Lattice constant a, by material and method

δ-VPO5: experiment: 9.055 Å (powder X-ray diffraction) | calculated: DFT-r2SCAN 9.093 Å
U2Cu2As3O (P4/nmm): experiment: 3.911 Å | calculated: DFT-PBEsol 3.854 Å
Rb2TaCl6 (Fm-3m): experiment: 10.069 Å (cubic K2PtCl6-type, 300 K, powder XRD); 10.08 Å (single crystal, 296 K, single-crystal X-ray diffraction) | calculated: DFT-PBE 10.31 Å; DFT-r2SCAN 10.04 Å
stannite Cu2MnSnS4 (I-42m): experiment: 5.548 Å (single crystal, 293 K, single-crystal X-ray diffraction); 5.506 Å (tetragonal) | calculated: DFT-PBEsol 5.418 Å; DFT-r2SCAN 5.485 Å; DFT-PBE 5.513 Å
BaCu2O2 (I41/amd): experiment: 5.722 Å (diffraction) | calculated: DFT-HSE06 5.754 Å; DFT-r2SCAN 5.726 Å; DFT-PBE 5.806 Å; DFT-PBEsol 5.671 Å
ScRuGe (P-62m): experiment: 6.948 Å (Guinier powder X-ray diffraction) | calculated: DFT-r2SCAN 6.951 Å; DFT (LDA) 6.848 Å
BaCuAs (P63/mmc): experiment: 4.372 Å (X-ray diffraction) | calculated: DFT-r2SCAN 4.337 Å; DFT-PBEsol 4.287 Å
RhBiSe (P213): experiment: 6.283 Å (pyrite type, 298 K, ordered) | calculated: DFT-r2SCAN 6.34 Å; DFT-HSE06 6.292 Å
famatinite-type Cu3SbSe4: experiment: 5.649 Å (polycrystal, 98.1% dense, X-ray diffraction) | calculated: DFT-r2SCAN 5.664 Å; r²SCAN+D4 5.64 Å; r²SCAN-L 5.697 Å; DFT (LDA) 5.568 Å; DFT-PBEsol 5.629 Å; DFT-PBE 5.729 Å; DFT-HSE06 5.689 Å; PBE0 5.685 Å
Cs2PtI6 (Fm-3m): experiment: 11.158 Å (diffraction); 11.361 Å (diffraction) | calculated: DFT-PBEsol 11.28 Å; DFT-PBE 11.78 Å; DFT-HSE06 11.7 Å; DFT-r2SCAN 11.57 Å
YNi3Ga2 (P6/mmm): experiment: 8.7 Å (diffraction) | calculated: DFT-PBE 8.912 Å; DFT-r2SCAN 8.859 Å
scheelite-type AgTcO4: experiment: 5.319 Å (scheelite, X-ray diffraction) | calculated: DFT-r2SCAN 5.292 Å; DFT-PBEsol 5.258 Å; DFT-PBE 5.495 Å
Pt3Sb (I4/mmm): experiment: 3.94 Å (D023) | calculated: DFT-PBE 3.987 Å
D019 V3Sn (P63/mmc): experiment: 5.694 Å (diffraction) | calculated: DFT-r2SCAN 5.619 Å; DFT-PBE 5.65 Å; DFT-PBEsol 5.578 Å
MgHg (Pm-3m): experiment: 3.449 Å (CsCl type); 3.45 Å (cP2); 3.44 Å (CsCl type); 3.442 Å (B2 (CsCl type)) | calculated: DFT-PBEsol 3.437 Å
CaBe2Ge2-type NdNi2As2: experiment: 4.047 Å (diffraction) | calculated: DFT-PBE 4.211 Å